wurtzite CdS, ε_[11-20] = -2.4%, uniaxial
functional: PBEsol
wavenumber of the lowest-lying optical phonon at the Brillouin zone centre (negative if imaginary): 39.20 cm-1

SiGe5N8 (Pm), -0.75% biaxial strain in the (001) plane
functional: LDA
electron effective mass m*: 0.32 mₑ

Ag2Nb3S6Te (Amm2)
functional: LDA
calculated band-gap energy: 0.0 eV

HfZr3O8 (P1)
functional: PBEsol
calculated minimum vertical band gap: 3.674 eV

Al2AsSb (C222), -3% uniaxial strain along [100]
functional: PBE
mean atomic volume: 27 Å3/atom

tetragonal SnHgF6 (P4/mmm)
functional: r2SCAN+D3(BJ)
volumetric mass density: 4.471 g/cm^3
average nearest-neighbor distance ⟨dNN⟩: 2.035 angstrom
unit-cell parameter a: 4.220 angstrom
c lattice constant: 9.038 angstrom
Sn-site bond length averaged over the 2 nearest neighbours: 1.911 angstrom

tetragonal ordered Sc0.5Ga0.25Al0.25N (P4/mmm)
functional: PBE
calculated band-gap energy: 0.4 eV

orthorhombic CeSi (Pnma), under uniaxial strain of -3% in the [010] direction, other dimensions fixed
functional: CHGNet 0.3.0 (machine-learned potential)
strain energy per atom: 5.754 meV atom⁻¹
longitudinal stress in uniaxial tension (+) or compression (−): -2.835 GPa

orthorhombic Cd3CSe (Pmmm)
functional: MACE-MPA-0 (machine-learned potential)
remark: doubtful: it relaxed to a cell whose proportions differ from the given one's by over 8%; without LO-TO splitting
highest Γ-point phonon frequency: 494 cm-1

monoclinic ordered SrHf0.5Ti0.5O3 (C2/m)
functional: LDA
remark: without LO-TO splitting
highest Γ-point phonon frequency: 852 cm-1

monoclinic WHfO4 (Pc), +2.4% shear deformation between [001] and [010]
functional: SevenNet-0 (machine-learned potential)
strain energy per atom: 0.659 meV atom⁻¹
stress in shear: 0.885 GPa

rhombohedral ordered InP0.5Sb0.5 (R-3m)
functional: PBE
mean atomic volume: 25 Å3/atom

tetragonal ZnSr2N2 (I4/mmm)
functional: HSE06@PBE
calculated band-gap energy: 1.7 eV

tetragonal GeBi2S2Te2 (I-4m2), under 6 GPa
functional: PET-MAD-S 1.6 (machine-learned potential)
mean atomic volume: 26 Å3/atom

Mg3ZnO4 (Pm-3m), at 15 GPa
functional: r²SCAN
remark: without LO-TO splitting
highest Γ-point phonon frequency: 590 cm-1

orthorhombic RhSr2O2S2 (Imm2), +3% biaxial strain in (001), no Poisson relaxation
functional: MACE-MPA-0 (machine-learned potential)
remark: doubtful: it relaxed to a cell whose proportions differ from the given one's by over 8%
strain energy per atom: 15.30 meV atom⁻¹
average in-plane stress (tensile positive): 3.919 GPa

3R-WS2, ε_[0001] = -1%, uniaxial
functional: r2SCAN+D3(BJ)
electron effective mass m*: 0.55 mₑ

tetragonal FePd3 (I4/mmm)
functional: vdW-DF
near-Fermi-level density of states (DOS, window half-width ≈ 0.2 eV): 0.683 states/eV per atom
average band velocity magnitude at EF: 3.076 10⁵ m/s
spin polarization around the Fermi energy: -50.23 %
maximum site-projected spin moment: 3.323 μ_B
measured: FePd3 (Cu3Au type, Pm-3m): ordered moment 3.1 μB (for Fe, atomically ordered, neutron diffraction)

rhombohedral Pd4MnMgLi2 (R-3m)
functional: PBEsol
enthalpy of formation: -0.4 eV per atom

TiSnSe4 (I-4m2)
functional: PBE0
remark: doubtful: the step to a band edge, which was taken from another method's bands, may not hold here
calculated band-gap energy: 1.5 eV

rhombohedral YTlS2 (R-3m)
functional: GW (G0W0@PBEsol)
calculated band-gap energy: 2.2 eV

monoclinic Ga2AgNaS4 (C2/m), under 1 GPa
functional: PBE
calculated band-gap energy: 1.0 eV

trigonal WMnSb2 (P-3m1)
functional: LAK
remark: doubtful
spin polarization around the Fermi energy: -38.77 %

tetragonal SnPbCl4 (P4/nmm)
functional: r2SCAN+rVV10
remark: doubtful
direction-averaged hole mass mh (harmonic mean): 1.683 mₑ

monoclinic HfLa2CaO6 (P21/c)
functional: PBEsol
enthalpy of formation: -3.5 eV per atom

rhombohedral Sb2SeTe2 (R3m)
functional: LDA
mean atomic volume: 29 Å3/atom
measured: Sb2SeTe2 (R-3m): volume 30.32 Å³/atom (302 K, diffraction)

tetragonal TaZrBa2O6 (P4/mmm)
functional: PBE
enthalpy of formation: -3.1 eV per atom

Co2SiO4 (Fd-3m)
functional: r²SCAN
near-Fermi-level density of states (DOS, window half-width ≈ 0.4 eV): 0.546 states/eV per atom
spin polarization around the Fermi energy: -99.92 %
maximum site-projected spin moment: 2.675 μ_B
measured: Co2SiO4 (orthorhombic, Pnma): ordered moment 3.3 μB (for Co, 4.2 K)

cubic NiVSi (F-43m)
functional: LDA
net magnetic moment μ: 0.3 μB per atom

delta′-NbN (P63/mmc), ε_[0001] = +3%, uniaxial
functional: rVV10
remark: without LO-TO splitting
highest Γ-point phonon frequency: 596 cm-1

Zn2SeTe (P3m1), +3% shear strain between [11-20] and [1-100]
functional: PET-OMAD-S (machine-learned potential)
wavenumber of the lowest-lying optical phonon at the Brillouin zone centre (negative if imaginary): 43.99 cm-1

orthorhombic GaAuIn2P4 (Pmm2), +2.4% biaxial strain in (100), no Poisson relaxation
functional: PBEsol
near-Fermi-level density of states (DOS, window half-width ≈ 0.2 eV): 0.394 states/eV per atom
strain energy per atom: 13.62 meV atom⁻¹
average in-plane stress (tensile positive): 3.824 GPa